[DFT (PBEsol)] TaPt6Pb (space group Amm2, #38): volume = 16.2 Å³ per atom
[DFT (PBEsol)] Cr2C (space group Fddd, #70), (001) plane strained biaxially by -3%: volume = 8.4 Å³ per atom
[r2SCAN meta-GGA] CdSn4Se5 (space group I4/m, #87) (remark: doubtful: the cells may differ in a second way, such as a distortion that only some of them made, so their differences needn't come from the stated change): volume = 26.6 Å³ per atom
[HSE06+D3] CClAs (space group I4mm, #107): volume = 37.0 Å³ per atom
[HSE06+D3] ordered Sn0.5Ge0.5S0.5Se1.5 (space group P3m1, #156), (0001) plane strained biaxially by +2.4%: volume = 24.7 Å³ per atom
[HSE06 hybrid DFT] Rh2NiCuAl4 (space group Amm2, #38), P = 5 GPa: volume = 12.5 Å³ per atom
[rev-vdW-DF2] Hf2ZrNbS8 (space group P3m1, #156), under uniaxial strain of -1.6% in the [1-100] direction: volume = 21.2 Å³ per atom
[PET-OMat-S (machine-learned potential)] TiSn3S6Se2 (space group C2, #5), (100) plane strained biaxially by -0.8%: volume = 24.1 Å³ per atom
[DFT (PBEsol)] ordered Cs0.5Rb0.5Ag3Se2 (space group Cm, #8): volume = 24.5 Å³ per atom
[r2SCAN meta-GGA] LuCuZnAs2 (space group P3m1, #156): volume = 18.9 Å³ per atom
[r2SCAN meta-GGA] Rb2NaSbO4 (space group I-4, #82): volume = 19.7 Å³ per atom
[DFT (PBEsol)] VFeCoPd (space group Pmmm, #47) (remark: doubtful): volume = 12.0 Å³ per atom
[MACE-MPA-0 (machine-learned potential)] NbCo3Ge2 (space group P4/mmm): volume = 12.8 Å³ per atom
[MACE-MPA-0 (machine-learned potential)] L10 AuCu: volume = 15.1 Å³ per atom; vs measured: volume = 14.39 Å³/atom (diffraction)
[DFT (PBEsol)] ordered Sn0.5Si0.5O2 (space group P4122, #91): volume = 22.1 Å³ per atom
[r2SCAN+rVV10] ordered SrPb2O2Br0.5Cl1.5 (space group P1, #1), (001) plane strained biaxially by -1%: volume = 23.9 Å³ per atom